## Ag$_{2}$Ni$_{3}$NbO$_{8}$ (silver nickel niobium oxide) (R$\bar{3}$m, #166)
PBE+U results
formation energy from the elements: -1.3 eV atom⁻¹

## GaAlAsSb (Pmm2, #25)
PBEsol+D3(BJ) results
remark: doubtful: it includes the strain energy of another functional's geometry
formation energy from the elements: -0.1 eV atom⁻¹

## Al$_{6}$P$_{5}$As (P3m1, #156)
vdW-DF-C09 results
formation energy from the elements: -0.6 eV atom⁻¹

## Mo-Mn-Ru compound Mo$_{6}$Mn$_{4}$Ru$_{5}$ (P4$_{2}$/mnm, #136)
PBE results
formation energy from the elements: 0.0 eV atom⁻¹

## Hg$_{2}$Zn$_{2}$S$_{3}$Se (P3m1, #156)
r2SCAN results
remark: doubtful: it includes the strain energy of another functional's geometry
formation energy from the elements: -0.5 eV atom⁻¹

## Au-Cu compound AuCu$_{3}$ (P$\bar{6}$m2, #187)
MACE-MPA-0 (machine-learned potential) results
formation energy from the elements: 0.1 eV atom⁻¹
lab value: AuCu3 (Pm-3m): formation enthalpy = -29 kJ/mol (320 K)

## Ta$_{5}$NbN$_{6}$ (tantalum niobium nitride) (Cm, #8)
SCAN results
remark: doubtful: it includes the strain energy of another functional's geometry
formation energy from the elements: -1.3 eV atom⁻¹

## BaLaFe$_{2}$O$_{6}$ (barium lanthanum iron oxide) (Fm$\bar{3}$m, #225), magnetic ordering: ferromagnetic
RPBE results
formation energy from the elements: -2.0 eV atom⁻¹

## HfNbN$_{2}$ (hafnium niobium nitride) (P$\bar{6}$, #174)
PET-OMat-S (machine-learned potential) results
formation energy from the elements: -1.4 eV atom⁻¹

## Ca$_{2}$TiNbO$_{6}$ (calcium titanium niobium oxide) (P4/mmm, #123)
revTPSS results
remark: doubtful: it includes the strain energy of another functional's geometry
formation energy from the elements: -2.9 eV atom⁻¹

## Lu$_{3}$Sc$_{5}$S (lutetium scandium sulfide) (P$\bar{6}$2m, #189)
PBE results
formation energy from the elements: -0.4 eV atom⁻¹

## As2PCl (P3m1)
LDA results
remark: doubtful: it includes the strain energy of another functional's geometry
formation energy from the elements: -0.1 eV atom⁻¹